crystal, symmetry, system, theory, remark, result, measured
MgCdZnS3, P3m1, -, MACE-MPA-0 (machine-learned potential), -, modulus of rigidity (Hill average) 21.51 GPa; Young's modulus (Voigt–Reuss–Hill average) 58.64 GPa; elastic stiffness coefficient c11 99.41 GPa; elastic stiffness coefficient c12 64.57 GPa; elastic stiffness coefficient c13 46.83 GPa; elastic stiffness coefficient c33 129.0 GPa, -
Hg₆PAs₃, R3̄m, on the lattice of Cd6PAs3, HSE03, -, theoretical bandgap 0.00 eV, -
Mn₂PtO₆, P4₂/mnm, -, PBE+U, -, formation energy -1.51 eV atom⁻¹, -
antifluorite Rb2S, Fm-3m, -, PBE, -, mean atomic volume 39.6 Å^3/atom, volume = 37.31 Å³/atom (diffraction)
Ge₂VSbSe₅, P3m1, -, LDA, doubtful: it includes the strain energy of another functional's geometry, formation energy -0.29 eV atom⁻¹, -
metacinnabar (mercuric sulfide), -, -, WC, -, modulus of rigidity (Hill average) 15.05 GPa; Young's modulus (Voigt–Reuss–Hill average) 41.65 GPa; elastic stiffness coefficient c11 70.05 GPa; elastic stiffness coefficient c12 54.58 GPa; elastic stiffness coefficient c44 23.44 GPa; Poisson's ratio ν_H in the Hill approximation 0.384, "C11 = 81.3 GPa (cubic), C12 = 62.2 GPa (cubic), C44 = 26.4 GPa (β, 300 K)"
LAH, P4̄3m, "+1.5% biaxial strain in the (110) plane, other dimensions held", PBEsol, -, theoretical bandgap 3.63 eV, -
spinel zinc thioaluminate, -, on the lattice of ZnCr2S4, RPBE, -, theoretical direct band gap 2.587 eV, -